Computed values

[r2SCAN+rVV10] AgNbS₂ (P6₃mc, #186): mean atomic volume = 18.1 Å³ per atom
[r2SCAN, intrinsic part, bands filled at 300 K] Mg₅Ta₃N₈ (R3̄m, #166): σ_SH (r2SCAN, spin ∥ spin current) = 14 ħ/e S/cm, r2SCAN SHC = 3 ħ/e S/cm
[DFT-r2SCAN] LiNiSn₂ (R3m, #160): v_F (rms) = 9.44 10⁵ m/s, plasma frequency ω_p along a = 5.99 eV, ħω_p,b = 5.99 eV, ω_p (E ∥ c) = 5.48 eV
[r2SCAN+rVV10] In8SbAs7 (F-43m): mean atomic volume = 28.9 Å³ per atom
[DFT-r2SCAN] CaCrTeO6 (P-31c): D_calc = 4.65 g/cm3, E_compound − E_competing phases = 17 meV per atom, cohesive energy (E_coh) = 4.81 eV atom⁻¹
[r2SCAN+rVV10] ZnAlSbTe (Pmn2₁, #31): B_0 = 54 GPa
[DFT-HSE06] K₄ZnBi₂ (R3̄m, #166): theoretical energy band gap = 1.01 eV
[DFT-r2SCAN] CdAs2 (I4122): D_calc = 5.71 g/cm3, E_compound − E_competing phases = -31 meV per atom, cohesive energy (E_coh) = 2.42 eV atom⁻¹; vs measured: density 5.86 g/cm³ (293 K)
[G0W0@r2SCAN] chalcopyrite magnesium silicon phosphide: theoretical difference between the direct and fundamental G0W0 band gaps without excitonic effects = 0.00 eV
[DFT-PBEsol] Sr₂Cu₂In (Immm, #71): heat of formation = -0.18 eV atom⁻¹
[DFT-HSE06] CaHf15O31 (P1): theoretical band gap including spin-orbit coupling = 4.90 eV
[DFT-r2SCAN] Tc₃Co₄Si (I4/mmm, #139): D_calc = 9.48 g/cm3, E_compound − E_competing phases = 171 meV per atom, cohesive energy (E_coh) = 5.27 eV atom⁻¹, Fermi-level density of states = 0.41 per eV per atom
[DFT-r2SCAN] Sr₃CaS₄ (Cmmm, #65): B_0 = 54 GPa
[DFT-r2SCAN] Zr₅Te₄ (I4/m, #87): mean atomic volume = 25.4 Å³ per atom; vs measured: volume 24.74 Å³/atom (293 K, diffraction)
[DFT-r2SCAN] Ho₂Rh₁₂As₇ (P3̄, #147): net transport spin polarization along the majority-spin direction = 0.00 %, smallest unscreened plasma frequency for any polarisation direction = 1.86 eV, ħω_p (largest principal component) = 2.78 eV, resistivity–mean free path product = 25.2 10⁻¹⁶ Ω m², ρ × λ (best axis) = 16.7 10⁻¹⁶ Ω m², ρλ figure of merit along the least favorable axis = 33.7 10⁻¹⁶ Ω m²
[DFT-HSE06] strontium tellurite (SrTeO₃) (P2₁/c, #14): theoretical energy band gap = 5.09 eV
[Boltzmann equation in r2SCAN] Gd3BiO3 (C2/m) (remark: without scattering by spins): lattice thermal conductivity anisotropy κ_max/κ_min at room temperature (r2SCAN) = 2.03, κ_lat along the lowest-conductivity axis (T = 300 K, r²SCAN) = 1.74 W/m-K, isotropic average of the lattice thermal conductivity tensor at room temperature (Boltzmann transport, r2SCAN meta-GGA) = 2.49 W/m-K
[AMSET without the carriers' screening of phonons (r2SCAN's bands fitted to HSE06's, with spin-orbit coupling)] Ag₂Ga₂TeSe₃ (C2, #5): relative contribution of polar optical phonons to electron scattering in the pure crystal at 600 K = 93 %, AMSET n-type PF_best/PF_worst at 600 K and the optimal doping for the best axis = 1.1, peak n-type thermoelectric power factor S²σ at 600 K along the most favorable axis, from AMSET = 6.0 μW/(cm K²), electron conductivity σ_n at 600 K (10¹⁹ electrons/cm³, AMSET) = 285 S/cm, μ_n from AMSET at 600 K and 10¹⁹ electrons/cm³ = 178 cm²/Vs
[DFT-r2SCAN] AgCuCdSiTe4 (I-4): κ_ph,a (300 K, r2SCAN BTE) = 2.20 W/m-K, lattice thermal conductivity along the b axis at room temperature (BTE, r2SCAN) = 2.20 W/m-K, lattice thermal conductivity κ_L in the c direction at room temperature from the phonon BTE with the r2SCAN functional = 1.89 W/m-K, phonon mean-free-path at a normalised accumulated thermal conductivity of 0.5 at room temperature (Peierls–Boltzmann equation, r²SCAN) = 91.8 nm, Tr(κ_L)/3 of the isotopically pure material at room temperature (BTE, r2SCAN functional) = 2.12 W/m-K, four-phonon scattering fraction for heat-carrying modes at room temperature from the Boltzmann transport equation with r2SCAN = 18.5 %
[Boltzmann equation in r2SCAN] Hf₇TiO₁₆ (P1̄, #2): average phonon linewidth-to-frequency ratio at room temperature from the Boltzmann transport equation with r2SCAN = 1.78 %
[Boltzmann equation in the hybrid HSE06] manganese thiogallate (MnGa₂S₄) (I4̄, #82) (remark: without scattering by spins): highest-to-lowest directional ratio of lattice thermal conductivity κ_l at room temperature obtained by solving the BTE with HSE06 = 1.44, κ_L along the lowest-κ direction at room temperature (HSE06, BTE) = 10.28 W/m-K, direction-averaged lattice thermal conductivity κ_lat at room temperature from the HSE06 phonon BTE = 11.79 W/m-K, average lattice thermal conductivity at room temperature for a grain size of 50 nm (HSE06) = 3.9 W/m-K
[AMSET without the carriers' screening of phonons (r2SCAN's bands fitted to HSE06's, with spin-orbit coupling)] Bi2Se3 (Pnma): relative contribution of polar optical phonons to electron scattering in the pure crystal at 600 K = 97 %, AMSET n-type PF_best/PF_worst at 600 K and the optimal doping for the best axis = 1.9, peak n-type thermoelectric power factor S²σ at 600 K along the most favorable axis, from AMSET = 6.2 μW/(cm K²), electron conductivity σ_n at 600 K (10¹⁹ electrons/cm³, AMSET) = 28 S/cm, μ_n from AMSET at 600 K and 10¹⁹ electrons/cm³ = 17 cm²/Vs
[Meep, on r2SCAN] Hf3Si2 (P4/mbm): contrast for dense lines and spaces on the mask = 95.4 %, reticle-induced offset in best focus between two pitches = 5.2 nm
[DFT-r2SCAN] Ga₄AsP₃(311) surface (P4̄3m, #215): γ_surf = 1.07 J m-2
[DFT-r2SCAN] Ti₃Ge₇O₂₀ (Cmmm, #65): low-frequency dielectric constant = 24.2
[r2SCAN+rVV10] BaBi₂O(BO₃)₂ (P6₃/m, #176): D_calc = 6.87 g/cm3, E_compound − E_competing phases = 20 meV per atom, cohesive energy (E_coh) = 5.60 eV atom⁻¹
[QSGW with the vertex] tetradymite (Bi2Te2S) (R-3m): vertex-corrected QSGW band gap = 0.93 eV, smallest direct gap in vertex-corrected quasiparticle self-consistent GW = 0.93 eV; vs measured: band gap 0.22 eV (polycrystal, from the Seebeck coefficient against temperature)
[DFT-HSE06] SrCaTi₂O₆ (Cmcm, #63): magnetization M = 0.00 μB/atom
[DFT-r2SCAN] Sc₂SeS (R3̄m, #166): D_calc = 4.39 g/cm3, E_compound − E_competing phases = 41 meV per atom, cohesive energy (E_coh) = 5.36 eV atom⁻¹, Fermi-level density of states = 0.48 per eV per atom
[DFT-r2SCAN] zinc hexafluorogermanate (ZnGeF₆) (R3̄, #148): shear modulus = 35 GPa, E = 79 GPa
[DFT-r2SCAN] MgSnN2 (Pna21), (210) surface: γ_surf = 1.87 J m-2
[DFT-HSE06] YSb₃Se₆ (P2₁/m, #11): theoretical smallest direct gap = 1.22 eV